Benchmark for K2Li(NH2)3 (P42/m)

Volume
- lab: 11.52 Å³/atom (diffraction)
- calculated, r2SCAN meta-GGA: 11.38 Å³/atom